Calculated properties

Pb3SnS4 (Cmmm) was studied in PBEsol, where its unit-cell parameter a equals 8.292 Å, its b-axis length equals 11.73 Å and its lattice parameter c equals 4.146 Å.

ZrNi5As (P4/mmm) was studied in r²SCAN, where its unit-cell parameter a equals 3.735 Å and its lattice parameter c equals 6.554 Å.

Mg_Ni in Ni₃N (No. 182) (1 out of 18) was studied in r²SCAN, where its unit-cell parameter a equals 4.604 Å, its lattice parameter c equals 4.271 Å, its mean dopant-site bond length (CN = 2) equals 2.099 Å and its change in cell volume per atom equals 2.316 %.

Within r²SCAN, AlGa₂InAs₄ (No. 82) is found to have a unit-cell parameter a of 5.783 Å and a lattice parameter c of 11.53 Å.

Within r²SCAN, I_Se (site 1 of 3) in Hg₂Cd₄S₃Se₃ (No. 25) (1 out of 6) is found to have a unit-cell parameter a of 4.328 Å, a b-axis length of 4.326 Å, a lattice parameter c of 18.18 Å, a mean dopant-site bond length (CN = 4) of 3.011 Å and a change in cell volume per atom of 3.986 %.

Within PBEsol, Y₂MgS₃ (No. 164) is found to have a unit-cell parameter a of 3.782 Å, a lattice parameter c of 9.460 Å, a mass density of 4.227 g/cm3, an average nearest-neighbor distance of 2.639 Å and a shortest interatomic distance d_min of 2.619 Å.

Within r²SCAN, PbTi₂Ba₃O₉ (No. 164) is found to have a unit-cell parameter a of 5.774 Å and a lattice parameter c of 7.090 Å.

Hf_Sn in Ruddlesden–Popper Sn₂Ba₃O₇ (1 out of 4) was studied in r²SCAN, where its unit-cell parameter a equals 4.152 Å, its lattice parameter c equals 21.64 Å, its mean dopant-site bond length (CN = 6) equals 2.083 Å and its change in cell volume per atom equals 0.547 %.

BiCd₂Ag₃O₆ (No. 12) was studied in r²SCAN, where its unit-cell parameter a equals 5.834 Å, its b-axis length equals 10.14 Å and its lattice parameter c equals 6.687 Å.

Within r²SCAN, Si_Ga (next to 1 As and 3 P) in Ga₆P₂As₃Sb (No. 6) (1 out of 12) is found to have a unit-cell parameter a of 6.949 Å, a b-axis length of 4.038 Å, a lattice parameter c of 9.756 Å, a mean dopant-site bond length (CN = 4) of 2.370 Å and a change in cell volume per atom of 0.045 %.

K2PuCl6 (C2/m) was studied in PBEsol, where its unit-cell parameter a equals 12.55 Å, its b-axis length equals 7.141 Å, its lattice parameter c equals 7.348 Å, its mass density equals 3.322 g/cm3, its average nearest-neighbor distance equals 2.688 Å and its cell angle beta (conventional cell) equals 125.7 degrees. As measured, it has b = 7.611 Å (powder X-ray diffraction, on the paper's own axes).

AlIn₆Sb₇ (No. 1) was studied in PBEsol, where its unit-cell parameter a equals 6.475 Å, its b-axis length equals 7.901 Å and its lattice parameter c equals 10.23 Å.

Within PBEsol, Rb3LaCl6 (R-3) is found to have a unit-cell parameter a of 8.130 Å and a lattice parameter c of 19.50 Å.

Within r²SCAN, Cr substituting for Co in Pb2CoTeO6 (C2/m) (1 in 4) is found to have a unit-cell parameter a of 9.759 Å, a b-axis length of 5.658 Å, a lattice parameter c of 5.737 Å, a mean dopant-site bond length (CN = 6) of 2.035 Å and a change in cell volume per atom of -0.215 %.

F_O in matlockite-type EuOCl (1 out of 8) was studied in PBEsol, where its unit-cell parameter a equals 3.931 Å, its lattice parameter c equals 6.728 Å, its mean dopant-site bond length (CN = 4) equals 2.388 Å and its change in cell volume per atom equals 0.999 %.

Within r²SCAN, Ga₃AgSr₂Ge₄ (No. 115) is found to have a unit-cell parameter a of 4.606 Å and a lattice parameter c of 10.23 Å.